Calculated properties

NaLaPb2O6 (P4/mmm) by MACE-MPA-0 (machine-learned potential) => ΔE_f -1.7 eV per atom
tetragonal Pt2Cu3 (I4/mmm, tetragonal) by PBEsol => ΔE_f -0.1 eV per atom
trigonal Ga3Al3P4As2 (P3m1, trigonal) by PBEsol => min. optical phonon freq. at Γ (imag. as negative) 46.69 cm⁻¹, mean clamped-ion dielectric constant 10.04, polarization-averaged long-wavelength refractive index 3.169
tetragonal PbHgTe2 (P4/mmm, tetragonal) by PET-OMat-S (machine-learned potential) => mean atomic volume 32 Å³/atom
tetragonal BaHfSn2O6 (P4mm, tetragonal) by MACE-MPA-0 (machine-learned potential) => min. optical phonon freq. at Γ (imag. as negative) -128.2 cm⁻¹
NpN (Fm-3m) by PBEsol => ΔE_f -1.1 eV per atom [measured: formation enthalpy -305 kJ/mol (298.15 K, assessed value, from vaporisation data near 2000 K, vapour pressure measurements)]
antiperovskite FeCo3N, uniaxially strained by +2.4% along [110], zero transverse strain by rMGGAC => calculated band gap 0.0 eV
rhombohedral HgP2 (R3m, rhombohedral) by r²SCAN+rVV10 (remark: doubtful) => conduction-band effective mass 0.25 m0
orthorhombic RhB2 (Pmmn, orthorhombic) by TPSS => calculated band gap 0.0 eV
Mg3Y3RhAgAu (P-6) by r²SCAN => density ρ 6.182 g cm⁻³, average nearest-neighbour interatomic distance 2.849 Å, lattice constant a 7.583 Å, c-axis lattice parameter 4.032 Å, mean distance d_avg of the 6 nearest atoms from the Au site 2.757 Å
hexagonal GdRhGa (P-62m, hexagonal) by PET-OMat-S (machine-learned potential) => ΔE_f -0.8 eV per atom
BaSrLaBiO6 (Cm), on the lattice of BaSrLaTaO6 by GW (G₀W₀@r²SCAN) => calculated band gap 4.1 eV
Ca3Cd2Ge4 (C2/m) by WC => mean atomic volume 23 Å³/atom
Ag12Al5Sn (P-62m) by PBEsol => mean atomic volume 17 Å³/atom
tetragonal Rb2HgSnSe4 (I-42m, tetragonal) by r²SCAN => calculated band gap 1.9 eV
C2HgN2O2 (C2/m) by LDA (remark: doubtful: it includes the strain energy of another functional's geometry) => ΔE_f -0.4 eV per atom
monoclinic Pb6CdSnTe8 (P2/m, monoclinic) by SevenNet-0 (machine-learned potential) => bulk modulus K 37 GPa
monoclinic ScWMo4 (C2/m, monoclinic), -2% [001] uniaxial strain by r²SCAN => DOS within ~0.2 eV of E_F 0.612 states/eV per atom, strain energy 6.958 meV atom⁻¹, stress along the uniaxial loading direction (positive for tension) -6.791 GPa
orthorhombic SrLa3Mg4 (Cmmm, orthorhombic) by vdW-DF-cx => DOS within ~0.4 eV of E_F 1.016 states/eV per atom
orthorhombic CaPdSn2 (Pnma, orthorhombic) by PBEsol => ΔE_f -0.7 eV per atom
hexagonal dichromium nitride, uniaxially strained by -2.4% along [0001], zero transverse strain by optB86b-vdW => DOS within ~0.2 eV of E_F 1.017 states/eV per atom
WZ aluminum arsenide, +2% [0001] uniaxial strain by PET-MAD-S 1.6 (machine-learned potential) => mean atomic volume 23 Å³/atom [measured: unstrained AlAs (F-43m): volume 22.67 Å³/atom (diffraction)]
Cs2H2Te (C2/c), +2% biaxial strain in the (010) plane by HSE06 => calculated band gap 3.5 eV
LaCrO3 (Imma) by TASK => maximum local spin moment 2.956 μB [measured: LaCrO3 (Pnma): ordered moment 2.8 μB (powder, for Cr, neutron diffraction)]
monoclinic KCaSbBr2Cl4 (C2, monoclinic) by M05 => calculated minimum direct band gap 5.136 eV
monoclinic C8H4N2 (P21/c, monoclinic), under 0.5 GPa pressure by SCC-DFTB+LJ (tight binding) => calculated minimum direct band gap 4.037 eV
Cs2CuIrBr6 (Fm-3m) by MACE-MPA-0 (machine-learned potential) => elastic stiffness coefficient c11 9.15 GPa, elastic stiffness coefficient c12 29.55 GPa, elastic stiffness coefficient c44 13.51 GPa
La12Ga3Al (P4/mmm) by r²SCAN => calculated band gap 0.0 eV
orthorhombic CuAg (Pmma, orthorhombic) by PBEsol => Debye temperature from elastic constants 237.7 K
Ga5Al3As8 (Amm2) by optPBE-vdW => calculated minimum direct band gap 0.944 eV
Sn5C2Si3 (Imm2) by r²SCAN => mean atomic volume 23 Å³/atom
tetragonal Ti4Pd4Cu4Ga2AlIn (I-42m, tetragonal) by AM05 => calculated band gap 0.0 eV